Benchmark for Nd2Sb (I4/mmm)

Volume. Calculations give 30.46 Å³/atom with r2SCAN+rVV10 and 31.02 Å³/atom with DFT (PBE). In the lab it is 29.85 Å³/atom (298 K, diffraction).